crystal & space group & method & remark & result & measured \\
\hline
β-copper gallium oxide & - & r2SCAN meta-GGA & - & hole mass in the heaviest direction 34.13 mₑ; holes' distance to the next band at their edge 0.00 eV; electrons' least distance to the next band, among the states near their edge 3.19 eV; holes' least distance to the next band, among the states near their edge 0.00 eV & - \\
zinc telluride & P6₄22 & r2SCAN+rVV10 & - & hole mass in the heaviest direction 2.06 mₑ; holes' distance to the next band at their edge 0.57 eV; electrons' least distance to the next band, among the states near their edge 1.53 eV; holes' least distance to the next band, among the states near their edge 0.39 eV & ZnTe (zincblende, F-43m): hole mass 0.68 m_e (300 K) \\
Tl2SeO3 & Cc & r2SCAN meta-GGA & - & hole mass in the heaviest direction 7.49 mₑ; density-of-states mass of the holes 5.57 mₑ; holes' distance to the next band at their edge 0.30 eV; holes' least distance to the next band, among the states near their edge 0.05 eV; ratio of the heavier carrier's mean mass to the lighter one's 2.33; mean mass of the heavier carrier 2.48 mₑ & - \\
SrGa2P2 & P63/mmc & r2SCAN meta-GGA & - & hole mass in the heaviest direction 0.39 mₑ; holes' distance to the next band at their edge 1.48 eV; electrons' least distance to the next band, among the states near their edge 0.00 eV; holes' least distance to the next band, among the states near their edge 1.34 eV & - \\
In₃P₂SBr & Pmn2₁ & r2SCAN+rVV10 & - & hole mass in the heaviest direction 6.89 mₑ; holes' distance to the next band at their edge 0.16 eV; electrons' least distance to the next band, among the states near their edge 0.45 eV; holes' least distance to the next band, among the states near their edge 0.09 eV; mean electron mass within the layers 0.16 mₑ & - \\
spinel Sn3N4 & Fd-3m & r2SCAN meta-GGA & - & hole mass in the heaviest direction 2.33 mₑ; holes' distance to the next band at their edge 0.00 eV; electrons' least distance to the next band, among the states near their edge 1.26 eV; holes' least distance to the next band, among the states near their edge 0.00 eV & - \\
Ga₃Te₄Cl & Cm & r2SCAN+rVV10 & - & hole mass in the heaviest direction 4.78 mₑ; holes' distance to the next band at their edge 1.57 eV; electrons' least distance to the next band, among the states near their edge 0.50 eV; holes' least distance to the next band, among the states near their edge 1.19 eV; distance from the electrons' edge to the other spin's 0.00 eV; distance from the holes' edge to the other spin's 0.00 eV & - \\
BaAg₂GeS₄ & I4̄2m & r2SCAN+rVV10 & - & hole mass in the heaviest direction 0.89 mₑ; holes' distance to the next band at their edge 1.57 eV; electrons' least distance to the next band, among the states near their edge 1.89 eV; holes' least distance to the next band, among the states near their edge 1.40 eV; mean mass of the heavier carrier 0.56 mₑ; contrast between the electrons' and the holes' directions 1.2 & - \\
1T-HfS2 & P-3m1 & r2SCAN+rVV10 & - & hole mass in the heaviest direction 2.61 mₑ; holes' distance to the next band at their edge 0.38 eV; electrons' least distance to the next band, among the states near their edge 2.72 eV; holes' least distance to the next band, among the states near their edge 0.09 eV; mean electron mass within the layers 0.48 mₑ & - \\
NaCaSb & Pnma & r2SCAN+rVV10 & - & hole mass in the heaviest direction 1.08 mₑ; holes' distance to the next band at their edge 0.04 eV; electrons' least distance to the next band, among the states near their edge 0.00 eV; holes' least distance to the next band, among the states near their edge 0.00 eV; mean mass of the heavier carrier 0.70 mₑ & - \\
Rb₂HfI₆ & P2₁/c & r2SCAN+rVV10 & - & hole mass in the heaviest direction 2.52 mₑ; holes' distance to the next band at their edge 0.04 eV; electrons' least distance to the next band, among the states near their edge 0.00 eV; holes' least distance to the next band, among the states near their edge 0.00 eV; distance from the electrons' edge to the other spin's 0.00 eV; distance from the holes' edge to the other spin's 0.00 eV & - \\
TlAgI₂ & I4/mcm & r2SCAN+rVV10 & - & hole mass in the heaviest direction 1.03 mₑ; holes' distance to the next band at their edge 0.44 eV; electrons' least distance to the next band, among the states near their edge 1.21 eV; holes' least distance to the next band, among the states near their edge 0.31 eV & - \\
Ge₄As₃P₅ & Cm & r2SCAN+rVV10 & - & hole mass in the heaviest direction 1.52 mₑ; holes' distance to the next band at their edge 0.19 eV; electrons' least distance to the next band, among the states near their edge 0.23 eV; holes' least distance to the next band, among the states near their edge 0.04 eV; limited density-of-states mass of the electrons 1.77 mₑ & - \\
zinc diphosphide & I4₁22 & r2SCAN+rVV10 & - & hole mass in the heaviest direction 0.36 mₑ; holes' distance to the next band at their edge 0.57 eV; electrons' least distance to the next band, among the states near their edge 1.54 eV; holes' least distance to the next band, among the states near their edge 0.43 eV; mean mass of the heavier carrier 0.30 mₑ & ZnP2 (P21/c): hole mass 4.27 m_e (along a, exciton reflectivity and transmission spectra) \\
CsCrSnSe₄ & Pm & r2SCAN+rVV10 & or more & hole mass in the heaviest direction 50 mₑ & - \\
cubic Na3SbSe4 & I-43m & r2SCAN+rVV10 & - & hole mass in the heaviest direction 1.22 mₑ; density-of-states mass of the holes 2.47 mₑ; holes' distance to the next band at their edge 0.00 eV; holes' least distance to the next band, among the states near their edge 0.00 eV; mean mass of the heavier carrier 1.22 mₑ & - \\
BeCN₂ & Pc & r2SCAN+rVV10 & - & hole mass in the heaviest direction 7.57 mₑ; holes' distance to the next band at their edge 0.87 eV; electrons' least distance to the next band, among the states near their edge 4.42 eV; least vertical distance from the holes' band to the next, near its edge 0.78 eV & - \\
NaScAs2O7 & C2 & r2SCAN meta-GGA & - & hole mass in the heaviest direction 6.05 mₑ; holes' distance to the next band at their edge 0.31 eV; electrons' least distance to the next band, among the states near their edge 1.09 eV; holes' least distance to the next band, among the states near their edge 0.13 eV; distance from the electrons' edge to the other spin's 0.00 eV; distance from the holes' edge to the other spin's 0.00 eV & - \\
Cu₃TeI & Pmm2 & r2SCAN+rVV10 & - & hole mass in the heaviest direction 5.91 mₑ; holes' distance to the next band at their edge 0.09 eV; electrons' least distance to the next band, among the states near their edge 2.01 eV; holes' least distance to the next band, among the states near their edge 0.07 eV; mean mass of the heavier carrier 0.55 mₑ & - \\
Tl₂MgHfS₄ & I4̄2m & r2SCAN+rVV10 & - & hole mass in the heaviest direction 1.09 mₑ; holes' distance to the next band at their edge 0.80 eV; electrons' least distance to the next band, among the states near their edge 1.12 eV; holes' least distance to the next band, among the states near their edge 0.50 eV & - \\
Sn3(BO3)2 & R-3c & r2SCAN+rVV10 & - & hole mass in the heaviest direction 5.17 mₑ; holes' distance to the next band at their edge 0.00 eV; electrons' least distance to the next band, among the states near their edge 0.00 eV; holes' least distance to the next band, among the states near their edge 0.00 eV; distance from the electrons' edge to the other spin's 0.00 eV; distance from the holes' edge to the other spin's 0.00 eV & - \\
CaInI₃ & Cmcm & r2SCAN+rVV10 & - & hole mass in the heaviest direction 2.85 mₑ; holes' distance to the next band at their edge 0.63 eV; electrons' least distance to the next band, among the states near their edge 0.30 eV; holes' least distance to the next band, among the states near their edge 0.03 eV; distance from the electrons' edge to the other spin's 0.00 eV; distance from the holes' edge to the other spin's 0.00 eV & - \\
Mg3ZnO4 & I4/mmm & r2SCAN meta-GGA & or more & hole mass in the heaviest direction 50 mₑ & - \\
BaSrYH₇ & Cm & r2SCAN+rVV10 & - & hole mass in the heaviest direction 0.42 mₑ; holes' distance to the next band at their edge 1.50 eV; electrons' least distance to the next band, among the states near their edge 1.63 eV; holes' least distance to the next band, among the states near their edge 1.37 eV & - \\